Computed values

rhombohedral TiV2C2 (R-3m) by DFT (r2SCAN) → lowest optical phonon at the zone centre (negative if imaginary) 159.8 cm⁻¹
Sr3Cu2Mg2P4 (P-3m1) by DFT (PBEsol) → bulk modulus 66 GPa
LaYRhCu (Amm2) by HISS → calculated band gap 0.00 eV
HgInF5 (Cmcm) by DFT (PBEsol) → volume 14.6 Å³ per atom
tetragonal MgCdGe2As4 (I-4), +2% uniaxial strain along [100] by PET-OMat-S (machine-learned potential) → lowest optical phonon at the zone centre (negative if imaginary) 51.01 cm⁻¹
trigonal Co2Zn2Si (P-3m1) by WC → volume 12.7 Å³ per atom
monoclinic ScIn2AlN4 (P2/m) by B3LYP → calculated smallest direct gap 3.041 eV
tetragonal Ru5GeSi4 (P4/mmm) by DFT (r2SCAN) → resistivity at 300 K 5.3 μΩ cm
triclinic CuAuCdGeS3Te (P1), at 1 GPa by DFT (PBEsol) (remark: without LO-TO splitting) → top optical phonon 358 cm⁻¹
tetragonal Li2CaOSe (P4/mmm) by BLYP → volume 16.1 Å³ per atom
hexagonal CuAlS2 (P63/mmc) by DFT (PBEsol) → volume 18.2 Å³ per atom [experiment: CuAlS2 (I-42d): volume 18.38 Å³/atom (diffraction)]
monoclinic Hf2SnSe4Te2 (C2/m) by optB88-vdW → energy of formation -0.84 eV per atom